Er4NaGe4 (Pnma, No. 62), (101) surface; r²SCAN; surface energy σ: 1.14 J/m^2
GaLiSi2Se6 (Cc, No. 9), (20-1) surface; r²SCAN; surface energy σ: 0.27 J/m^2
In2TeSe4 (I4/m, No. 87); Boltzmann equation in r2SCAN+rVV10; relative coherence contribution to the lattice thermal conductivity at room temperature (BTE, r2SCAN): 2.39 %; κ_ph anisotropy ratio (max/min, 300 K, r2SCAN-BTE): 1.35; lattice thermal conductivity along the least conductive direction at room temperature (BTE, r2SCAN): 2.93 W/m-K; mean relative phonon linewidth at room temperature (BTE, r2SCAN): 1.90 %; average lattice thermal conductivity at room temperature from the Boltzmann transport equation with r2SCAN: 3.26 W/m-K
Ge2Te3 (P-31m, No. 162); r2SCAN+rVV10; ρ_calc: 5.95 g/cc; formation energy with respect to competing phases: 19 meV atom⁻¹; crystal binding energy relative to isolated atoms: 3.16 eV atom⁻¹; Fermi-level density of states: 0.39 per eV per atom
CuLiGe (P-6m2, No. 187), (11-22) surface; r²SCAN; surface energy σ: 0.75 J/m^2
Al3CoO6 (R3, No. 146); r2SCAN+U+rVV10; V/N: 8.5 Å³/atom
WHo6O12 (R-3, No. 148); HSE06 (remark: 4f levels left out); calculated energy gap: 4.60 eV
Bi8Cs2Se13 (P21/m, No. 11); HSE06; calculated minimum direct band gap: 1.04 eV
Cu2ZnGeTe4 (I-4); r²SCAN; net magnetic moment μ: 0.00 μ_B/atom
Fe2GeO4 (Fd-3m); r2SCANh; V/N: 10.5 Å³/atom [observed: volume = 10.63 Å³/atom (diffraction)]
IrU2C2 (I4/mmm, No. 139); r²SCAN; bulk modulus B_0: 180 GPa
PdSmH3 (Cmcm, No. 63); HSE06+D3; V/N: 10.3 Å³/atom
BeZn3Te4 (P-43m, No. 215); DD-RSH-CAM with spin-orbit coupling; calculated energy gap: 2.86 eV
NbGd3O7 (Cmcm, No. 63); r²SCAN; min. optical phonon freq.: -58 cm⁻¹
ZnNdSbO (P4/nmm, No. 129); HSE06 (remark: without spin-orbit coupling); minimum vertical separation between the two lowest conduction bands near the CBM (HSE06, up to 5 eV): 0.76 eV
Tb2PtAl6Si4 (R-3m), (0001) surface; r²SCAN; work function Φ: 4.11 eV
In3Te2 (R-3m, No. 166); the Boltzmann equation for a metal (r2SCAN, scaled by Ziman's formula, with PBEsol's spin-orbit correction); resistivity due to phonon scattering at 77 K, calculated with Ziman's formula: 7.39 μΩ-cm
CdRu3Nb2 (P4/mmm, No. 123); r²SCAN; V/N: 16.1 Å³/atom
Sr8Sb4OF2 (I4/mmm, No. 139); r2SCAN+rVV10; ρ_calc: 4.78 g/cc; formation energy with respect to competing phases: 18 meV atom⁻¹; crystal binding energy relative to isolated atoms: 4.21 eV atom⁻¹
SnHgK2Te4 (I-42m, No. 121); HSE06; calculated energy gap: 1.10 eV
HgAg2GeSeS3 (Pmn21, No. 31); r²SCAN; E_form: -0.28 eV atom⁻¹
CoLiPO4 (Cc, No. 9); HSE06, on the structure from r2SCAN+U, of the electrons alone, at long wavelengths; birefringence: 0.014; refr. index: 1.620
Pr3SnN (Pm-3m); r2SCAN+rVV10; ρ_calc: 7.22 g/cc; formation energy with respect to competing phases: -31 meV atom⁻¹; Fermi-level density of states: 0.57 per eV per atom
CaNd2ZrN4 (Fmm2), (100) surface; r²SCAN; surface energy σ: 1.71 J/m^2